Simulation summary

Within GGA-PBEsol, In2GeSiO7 (Cm) is found to have a V/N of 12.5 Å³ per atom. Zr3S2Se4 (P-3m1) (with the lattice vectors of Sn3S2Se4) was studied in LDA (remark: doubtful: the gap is so narrow that the bands may be inverted), where its harmonic average of the effective mass of holes over crystal directions equals 0.251 m₀. Within PET-MAD-S 1.6 (machine-learned potential), AuAlAsI (R3m) (+1.6% biaxial strain parallel to (0001), zero out-of-plane strain) is found to have a strain energy E_s of 5.114 meV per atom and an average in-plane normal stress (+ tensile, − compressive) of 1.732 GPa. Within r2SCAN+rVV10, Sn2OF2 (C2/m) (+1% (001) biaxial strain) is found to have a CBM effective mass of 1.03 m₀. GaAlO3 (R3c) (ε_[1-100] = +0.5%, uniaxial) was studied in HSE, where its theoretical minimum direct energy gap equals 5.836 eV. Experiment gives GaAlO3 (alloy, R-3c) a band gap of 6.45 eV (film, XPS energy-loss onset). InGaAl2O6 (R3) (-0.8% (0001) biaxial strain) was studied in PET-OMat-S (machine-learned potential), where its V/N equals 10.0 Å³ per atom. Si6C5Ge (Cm) (-0.5% biaxial strain in the (001) plane) was studied in GGA-PBE, where its average DOS within approximately ±0.4 eV of the Fermi level equals 0.104 states/eV per atom, its strain energy E_s equals 0.891 meV per atom and its average in-plane normal stress (+ tensile, − compressive) equals -2.230 GPa. Within MACE-MPA-0 (machine-learned potential), ZrPtNiSi2 (I-4m2) is found to have a bulk modulus B_0 of 178 GPa. Al2SnO5 (Cmcm) was studied in HSE06@PBE, where its theoretical energy band gap equals 4.93 eV. AgCu5Sn2 (Pmm2) (-1.6% biaxial strain in the (001) plane) was studied in r²SCAN (remark: doubtful: the k-mesh, or the interpolation on it, may be too coarse), where its cell parameter along the b axis equals 5.697 Å, its lattice parameter c equals 4.871 Å, its shortest Cu nearest-neighbour distance equals 2.601 Å and its distance from Cu to its farthest first-shell neighbor equals 3.096 Å. Within SevenNet-l3i5 (machine-learned potential), AlBN2 (R3m) (-1% (0001) biaxial strain) is found to have a V/N of 8.2 Å³ per atom. Ti2Se3Te (P3m1) (+1% (0001) biaxial strain) was studied in LDA, where its electronic DOS g(E_F) equals 0.486 states/eV per atom and its average in-plane normal stress (+ tensile, − compressive) equals 1.157 GPa. PtFe3 (R-3m) was studied in GGA-PBEsol, where its average DOS within approximately ±0.2 eV of the Fermi level equals 0.922 states/eV per atom, its Fermi velocity averaged over the Fermi surface equals 3.030 10⁵ m/s, its degree of spin polarisation around E_F equals -52.71 % and its highest spin magnetic moment among all atomic sites equals 2.716 Bohr magnetons. In experiments on PtFe3 (ordered fcc, Pm-3m), the ordered moment is 2.7 μB (for Fe). A sheet of BiSbSe3 (+4.8% biaxial strain in its plane) was studied in revPBE (remark: doubtful: it includes the strain energy of another functional's geometry), where its strain energy E_s equals -2.346 meV per atom. Hf3ZrS8 (P-42m) was studied in SevenNet-0+D3(BJ) (machine-learned potential), where its V/N equals 19.9 Å³ per atom. Within GGA-PBEsol, ZnCd3S2Se2 (P3m1) is found to have a crystal density of 5.181 g/cm^3, a nearest-neighbor distance averaged over all atoms of 2.489 Å, a unit-cell edge length a of 4.128 Å, a lattice parameter c of 13.57 Å and a Zn-site bond length averaged over the 4 nearest neighbours of 2.454 Å. InGaNAs (R3m) was studied in revPBE (remark: doubtful: it includes the strain energy of another functional's geometry), where its formation energy equals 0.28 eV atom⁻¹. Within LDA, ZrGe2O6 (C222) is found to have a theoretical minimum direct energy gap of 4.239 eV. HfTi3S8 (P-4m2) was studied in PBE0, where its theoretical minimum direct energy gap equals 1.549 eV. GdPd2P2 (I4/mmm) was studied in WC (remark: doubtful), where its average DOS within approximately ±0.2 eV of the Fermi level equals 0.357 states/eV per atom and its degree of spin polarisation around E_F equals -17.39 %. Within GGA-PBEsol, defect chalcopyrite cadmium indium telluride is found to have a harmonic average of the effective mass of holes over crystal directions of 0.166 m₀. HfZr (P-6m2) was studied in MACE-MPA-0 (machine-learned potential) (remark: without LO-TO splitting), where its top zone-centre optical mode equals 82 cm-1. Within revPBE, trigonal lithium niobate (remark: doubtful: it includes the strain energy of another functional's geometry) is found to have an E − E(R-3c) of -28.87 meV per atom. Within r²SCAN, Nb3Al5 (Pmmm) is found to have an average DOS within approximately ±0.2 eV of the Fermi level of 0.496 states/eV per atom.